Simulation summary

r2SCAN+U gives FeO (iron(II) oxide) (C2/c) a theoretical smallest direct band-gap energy E_g,dir of 1.80 eV.

HSE06+D3 predicts that α-mercury sulfide has a theoretical smallest direct band-gap energy E_g,dir of 2.21 eV, a theoretical SOC-corrected band gap of 2.13 eV, a density of 8.38 g/cm3 and a decomposition energy (negative if stable) of -174 meV per atom. In the lab, HgS (P3121) shows a band gap of 2.0 eV and a density of 8.1 g/cm³ (alpha, 298 K).

HSE06+D3 predicts that PbLu2Se4 (Cmc21) has a theoretical smallest direct band-gap energy E_g,dir of 2.31 eV, a density of 8.07 g/cm3 and a decomposition energy (negative if stable) of -2 meV per atom. As measured, PbLu2Se4 (orthorhombic, Pnma) has a density of 7.8206 g/cm³ (calculated from X-ray cell).

hybrid DFT (HSE06) predicts that Ta4Rh5Sb5 (I-4) has a theoretical smallest direct band-gap energy E_g,dir of 1.99 eV.

DFT (PBE) gives K2CuBi (Cmcm) a theoretical smallest direct band-gap energy E_g,dir of 0.86 eV.

DFT (r2SCAN) predicts that zinc-blende ZnSe has a theoretical smallest direct band-gap energy E_g,dir of 1.87 eV. Experiment gives ZnSe (F-43m) a band gap of 2.7 eV (p-type).

hybrid DFT (HSE06) predicts that BaBiAuO2 (Cmcm) has a theoretical smallest direct band-gap energy E_g,dir of 2.30 eV.

r2SCANh predicts that α-NaFeO2-type SrHfN2 has a theoretical smallest direct band-gap energy E_g,dir of 1.83 eV, a theoretical SOC-corrected band gap of 1.15 eV, a density of 8.58 g/cm3 and a decomposition energy (negative if stable) of 14 meV per atom.

DFT (PBE) gives MgH2 (magnesium hydride) (Pnma) a theoretical smallest direct band-gap energy E_g,dir of 3.27 eV.

hybrid DFT (HSE06) gives ThPO3F3 (Cc) a theoretical smallest direct band-gap energy E_g,dir of 7.47 eV.

hybrid DFT (HSE06) predicts that beta-arsenic telluride has a theoretical smallest direct band-gap energy E_g,dir of 0.60 eV. Measurements on As2Te3 (monoclinic, C2/m) find a band gap of 1.0 eV (0 K).

hybrid DFT (HSE06) gives RbCoO2 (Pna21) a theoretical smallest direct band-gap energy E_g,dir of 3.17 eV and a density of 4.39 g/cm3. When RbCoO2 (orthorhombic, Pbca) is measured, the density is 4.46 g/cm³ (powder, directly measured, not X-ray density).

hybrid DFT (HSE06) predicts that CuGaBr4 (P-42c) has a theoretical smallest direct band-gap energy E_g,dir of 3.34 eV.

hybrid DFT (HSE06) gives K2P4S11 (P1) a theoretical smallest direct band-gap energy E_g,dir of 3.20 eV.

DFT (r2SCAN) predicts that MnV2O4 (Fd-3m) has a theoretical smallest direct band-gap energy E_g,dir of 0.54 eV.

hybrid DFT (HSE06) predicts that Rb2KLuBr6 (Pc) has a theoretical smallest direct band-gap energy E_g,dir of 5.79 eV.